First-principles data

Ca2BiTaO6 in Pmm2, #25; SevenNet-0 (machine-learned potential) (remark: without LO-TO splitting); highest-frequency Γ mode without LO–TO splitting: 793 cm^-1
PbCd4S5 in I4/mmm, #139; PET-MAD-S 1.6 (machine-learned potential) (remark: without LO-TO splitting); highest-frequency Γ mode without LO–TO splitting: 285 cm^-1
magnesium monoxide (MgO) in F-43m, #216, constrained to the ZnO lattice; SCAN (remark: without LO-TO splitting); highest-frequency Γ mode without LO–TO splitting: 516 cm^-1; vs observed: unstrained MgO (rocksalt, Fm-3m): highest zone-centre phonon 396 cm⁻¹ (single crystal, 300 K, infrared spectroscopic ellipsometry)
SrPbTi2O6 in I4mm, #107; MACE-MPA-0 (machine-learned potential) (remark: without LO-TO splitting); highest-frequency Γ mode without LO–TO splitting: 794 cm^-1
Sc3GaAlN5 in R3m, #160; MACE-MPA-0 (machine-learned potential) (remark: without LO-TO splitting); highest-frequency Γ mode without LO–TO splitting: 662 cm^-1
Au2Ag3In3 in Pmm2; MACE-MPA-0 (machine-learned potential) (remark: without LO-TO splitting); highest-frequency Γ mode without LO–TO splitting: 135 cm^-1
B2 CuPd in Pm-3m, #221, biaxial ε∥ = +2%, (001) plane; MEAM (force field) (remark: without LO-TO splitting); highest-frequency Γ mode without LO–TO splitting: 176 cm^-1
wurtzite SiGe, ε_biax = +3.6% in the (0001) plane, all other strains zero; r2SCAN (remark: without LO-TO splitting); highest-frequency Γ mode without LO–TO splitting: 397 cm^-1; vs observed: Si0.5Ge0.5 (diamond-type random alloy, Fd-3m): highest zone-centre phonon 490 cm⁻¹ (film, 300 K, Raman scattering)